Simulation summary

Calculations on CaAu2Sn2 in P4/nmm with r2SCAN yield a volume of 24.3 Å³ per atom.
Calculations on Y4Co5 in C2/m with PBE yield a volume of 18.9 Å³ per atom.
As measured, NaAg(CN)2 (C2/c) has a volume of 17.61 Å³/atom (diffraction). Calculations on NaAg(CN)2 in P63/mmc with r2SCAN yield a volume of 17.2 Å³ per atom.
With r²SCANh, we obtain for Rb4Ra2SnAs4 in Cc a volume of 38.6 Å³ per atom.
Experimentally, CuAuZn2 (Fm-3m) has a volume of 14.38 Å³/atom (diffraction). With r2SCAN, we obtain for Heusler CuAuZn2 in Fm-3m a volume of 14.1 Å³ per atom.
As measured, HgF2 (Fm-3m) has a volume of 14.17 Å³/atom (diffraction). With PBE, we obtain for HgF2 in P-62m a volume of 13.6 Å³ per atom.
Calculations on Pa2N2Po in I4/mmm with r2SCAN yield a volume of 20.4 Å³ per atom.
Calculations on Y3AlC3 in Pmma with r²SCAN+rVV10 yield a volume of 17.8 Å³ per atom.
Calculations on UWC2 in Pnma with r2SCAN yield a volume of 12.7 Å³ per atom.
Calculations on PCl5 in P63/mmc with r²SCAN+D4 yield a volume of 26.7 Å³ per atom.
With r²SCAN+rVV10, we obtain for NaCrBrCl2 in Cc a volume of 23.0 Å³ per atom.
Calculations on KMg2(CO3)2(HCO3)·2H2O in P1 with PBE0 yield a volume of 9.7 Å³ per atom.
With r²SCAN+rVV10, we obtain for C42Bi2O3 in P3 a volume of 10.9 Å³ per atom.
Calculations on LiTl2AuF6 in I4/mmm with HSE06 yield a volume of 16.4 Å³ per atom.
With r2SCAN, we obtain for LaRe4Si2 in Cmmm a volume of 17.5 Å³ per atom.
Calculations on Rb2ZnPdF6 in Fm-3m with r2SCAN yield a volume of 14.9 Å³ per atom.